According to WC, PtSnS2Te2 (No. 44) (+2% uniaxial strain along [010], other dimensions held) has an electronic DOS in a window of about ±0.4 eV centered on the Fermi energy of 0.249 states/eV per atom.
According to PBEsol, Co4FeRe5 (No. 123) (remark: doubtful) has a calculated density of 16.35 g/cm^3, a mean nearest-neighbour (NN) spacing of 2.537 Å, a unit cell dimension a of 3.089 Å, a c-axis lattice parameter of 13.01 Å and a mean distance between the Re site and its first-shell neighbors of 2.633 Å.
According to LDA, PtY3 (No. 63) (at 6 GPa) has an electronic DOS in a window of about ±0.2 eV centered on the Fermi energy of 1.154 states/eV per atom.
According to HSE06, AuAgRhY3Mg3 (No. 174) (remark: doubtful: it includes the strain energy of another functional's geometry) has a formation enthalpy of -0.61 eV per atom.
At the r²SCAN level, ZnMgPb2S4 (No. 47) shows an atomic volume of 22.4 Å3/atom.
According to revTPSS, SnCdTlKTe4 (No. 23) has a m_h* (harmonic average over directions) of 0.628 mₑ.
According to SevenNet-l3i5 (machine-learned potential), PdIr5 (No. 65) has a softest optical mode frequency at q = 0 (negative if unstable) of 68.50 1/cm.
At the HSE06 level, TlLa2NaS4 (No. 10) shows a calculated lowest direct bandgap of 2.767 eV and a m_h* (harmonic average over directions) of 0.377 mₑ.
According to r²SCAN, TaGe (No. 194) (remark: without LO-TO splitting) has a maximum zone-center phonon frequency (no LO-TO splitting) of 296 1/cm.
According to WC, CuLi3Cl4 (No. 160) (remark: without LO-TO splitting) has a maximum zone-center phonon frequency (no LO-TO splitting) of 438 1/cm.
According to LDA, TiBiO3 (No. 194) (on the lattice of GdTiO3) has an electronic DOS in a window of about ±0.2 eV centered on the Fermi energy of 0.518 states/eV per atom.
According to r²SCAN, MoRaF6 (No. 166) (+2% biaxial strain in the (11-20) plane) (remark: doubtful: the cells may be in different spin or electronic states, so their differences needn't come from the stated change) has an E_strained − E_unstrained of -15.52 meV atom⁻¹.
According to TASK, rock-salt CsF has a m_h* (harmonic average over directions) of 1.694 mₑ.
Experimentally, LuPO4 (I41/amd) has an optical gap of 8.6 eV (host exciton creation energy). At the HSE06 level, LuPO4 (No. 125) shows a calculated energy gap of 6.51 eV.
According to r²SCAN, VGaO4 (No. 63) (+1.5% uniaxial strain along [100], other dimensions held) has an E_strained − E_unstrained of 2.000 meV atom⁻¹ and an axial stress under uniaxial loading (tensile positive) of 4.115 GPa.
According to TPSS, MoTiCN (No. 160) (at 3 GPa) has a calculated energy gap of 0.00 eV.